Simulation summary

With r²SCAN, we obtain for lithium zinc thiophosphate (I-4, #82) a V/N of 20 A^3/atom. Measurements on it find a volume of 20.96 Å³/atom (diffraction).